crystal & space group & system & expt. & theory & remark & result \\
\hline
Zr3S2SeTe3 & R3 & - & - & rev-vdW-DF2 & - & formation energy -1.24 eV per atom \\
1T-PtS₂ & #164 & - & - & GW (G0W0@HSE06) & - & computed minimum vertical band gap 1.859 eV \\
TaAl₃ & #225 & - & TaAl3 (I4/mmm): formation enthalpy -95.3 kJ/mol (298 K, Knudsen effusion mass spectrometry) & r²SCAN+SOC & - & formation energy 0.23 eV per atom \\
ordered Hf₀.₇₅Zr₀.₂₅PdGe & #8 & +0.5% uniaxial strain along [100] & - & PET-OMat-S (machine-learned potential) & - & strain energy 0.175 meV/atom; axial stress under uniaxial loading (tensile positive) 0.659 GPa \\
HfSe₃ & #11 & - & a = 5.379 Å (295 K, powder X-ray diffraction, on the paper's own axes) & HSE06+D3 & - & a 5.367 angstrom; b 3.709 angstrom; c-axis lattice parameter 9.605 angstrom; theoretical density 7.275 g cm⁻³; average nearest-neighbor distance 2.520 angstrom; conventional-cell β 97.35 deg \\
W₂RuCo₃ & #166 & - & - & PET-OMat-S (machine-learned potential) & without LO-TO splitting & maximum zone-center phonon frequency (no LO-TO splitting) 386 1/cm \\
Ca₃PdCu & #11 & - & - & DFT-r2SCAN & - & average volume per atom 26.0 Å³ per atom \\
AgInTe₂ & #29 & - & - & mBJ & - & CBM effective mass 0.09 m_0 \\
PuAl₃ & #221 & - & - & DFT (LDA) & - & average volume per atom 18.1 Å³ per atom \\
NiCu₉ & #8 & - & - & MACE-MPA-0 (machine-learned potential) & - & bulk modulus K 136 GPa \\
Y₆Ga₃O₂ & #139 & - & - & DFT-HSE06 & - & second-order elastic constant C33 135.3 GPa; second-order elastic constant C44 31.67 GPa; Poisson's ratio (Hill) 0.265; isotropic aggregate VP 5.051 km s⁻¹; shear sound speed (polycrystalline) 2.858 km s⁻¹; Debye temperature derived from elastic moduli 335.4 K \\
ScYAl2O6 & P-3m1 & - & - & DFT (LDA) & - & mh* (harmonic average over directions) 1.108 m_0 \\
CaSnS₂ & #123 & - & - & DFT-r2SCAN & - & formation energy -1.43 eV per atom \\
Zr₂TiWSi₄ & #6 & - & - & DFT-PBEsol & - & computed energy gap 0.00 eV \\
CrP₂ & #187 & - & - & SCAN & doubtful: the gap is so narrow that the bands may be inverted & mh* (harmonic average over directions) 0.578 m_0 \\
Cs₂NbO₃F & #107 & - & - & DFT-PBEsol & - & average volume per atom 18.1 Å³ per atom \\